RuCuAl2 [#186]
functional: LDA (VWN)
remark: doubtful
density of states within about 0.2 eV of the Fermi level: 0.448 states/eV per atom

K2LiF3 [C2/c]
functional: HSE06 hybrid DFT
mean electron mass: 0.60 m_e

Cs2GaCl5 [#107]
functional: r2SCAN+D3(BJ)-ATM
volume: 33.8 Å³/atom

In3Ga2P3Bi2 [#160], on the lattice of In3Ga2P3Sb2
functional: r2SCAN meta-GGA
density of states within about 0.2 eV of the Fermi level: 0.089 states/eV per atom

CrIrTe [Cmcm], +1.2% shear strain between [010] and [001]
functional: rVV10
lowest optical phonon at the zone centre (negative if imaginary): 71.04 cm⁻¹

Ga4N2PAs [#156]
functional: r2SCAN+SOC
energy of formation: -0.25 eV/atom

SrAgSeCl [P4/nmm]
functional: GGA-PBEsol
hole mass (harmonic mean over directions): 0.600 m_e
shear modulus (Hill average): 19.98 GPa
Young's modulus (Hill average): 52.24 GPa
elastic constant C11: 80.01 GPa
elastic constant C12: 28.25 GPa

Ca2CdSi [#225]
functional: PET-OMAD-S (machine-learned potential)
volume: 24.2 Å³/atom

Rb3Na2I5 [#71]
functional: GGA-PBEsol
hole mass (harmonic mean over directions): 1.040 m_e
shear modulus (Hill average): 6.34 GPa
Young's modulus (Hill average): 16.39 GPa
highest zone-centre vibration of the computed cell: 165.9 cm⁻¹
Poisson's ratio (Hill average): 0.293
longitudinal speed of sound in a polycrystal: 2.360 km/s

Ti2GeSi3 [#8]
functional: r2SCAN+SOC
density of states within about 0.2 eV of the Fermi level: 0.443 states/eV per atom

Sn2Ge4SiC [#42], +2.4% uniaxial strain along [001]
functional: GFN1-xTB (tight binding)
lowest optical phonon at the zone centre (negative if imaginary): 42.62 cm⁻¹

CaLa2Zn [P4mm]
functional: GGA-PBEsol
energy of formation: -0.10 eV/atom

Y3CuPbS7 [P63]
functional: HSE06 hybrid DFT
remark: without LO-TO splitting
top optical phonon: 360 cm-1

zinc-blende AlAs [F-43m], at 1.5 GPa
functional: GGA-PBEsol
remark: without LO-TO splitting
top optical phonon: 362 cm-1
measured: AlAs (zinc blende, F-43m) at ambient pressure: highest zone-centre phonon 363 cm⁻¹ (Raman)

CaZn2P2 [P-3m1], -3% biaxial strain in the (0001) plane
functional: GGA-PBEsol
strain normal to the (0001) plane: 1.679 %

MgHg2Zn2Te5 [I-4m2]
functional: PET-MAD-S 1.6 (machine-learned potential)
shear modulus (Hill average): 16.06 GPa
Young's modulus (Hill average): 42.64 GPa
elastic constant C11: 66.21 GPa
elastic constant C12: 21.13 GPa
elastic constant C13: 35.12 GPa
elastic constant C33: 56.88 GPa

ZrVSb [I4/mmm]
functional: PET-MAD-S 1.6 (machine-learned potential)
lowest optical phonon at the zone centre (negative if imaginary): 40.30 cm⁻¹

Sr4SnS5 [#166]
functional: PBEsol0
volume: 26.2 Å³/atom

HfZr2SeS5 [#8]
functional: r2SCAN+D3(BJ)
energy of formation: -1.83 eV/atom

Ti3As4 [#220]
functional: r2SCAN+SOC
density of states within about 0.4 eV of the Fermi level: 0.453 states/eV per atom

Fe7Ga [#139]
functional: OFR2
density of states within about 0.2 eV of the Fermi level: 0.514 states/eV per atom
spin polarisation near the Fermi level: -15.03 %
largest spin moment on one atom: 2.461 μB

K2SrMgBi2 [#115]
functional: r2SCAN meta-GGA
mean electron mass: 0.12 m_e

Ba2OTe [#129]
functional: MACE-MPA-0 (machine-learned potential)
remark: without LO-TO splitting
top optical phonon: 363 cm-1

Sc2S2Se [#71], +2% uniaxial strain along [001], other dimensions held
functional: HSE06 hybrid DFT
calculated band gap: 2.18 eV

Tl2MoCl6 [#225]
functional: r2SCAN meta-GGA
volume: 26.6 Å³/atom

CdInAsTe [#160]
functional: GGA-PBEsol
energy of formation: -0.26 eV/atom

KLaO2 [R-3m]
functional: r2SCAN+D3(BJ)
calculated smallest direct gap: 4.239 eV

Si3C [#12]
functional: GFN1-xTB (tight binding)
remark: without LO-TO splitting
top optical phonon: 556 cm-1

Zr2S3Se [P-3m1]
functional: rVV10
lowest optical phonon at the zone centre (negative if imaginary): 61.39 cm⁻¹

Sr2NH [P-3m1]
functional: HISS+SOC
volume: 19.6 Å³/atom

AuTaO3 [R-3c], on the lattice of AgTaO3
functional: SevenNet-l3i5+D3(BJ) (machine-learned potential)
remark: without LO-TO splitting
top optical phonon: 843 cm-1

Cs2SnCl5Br [#107]
functional: PBEsol+D3
energy of formation: -1.72 eV/atom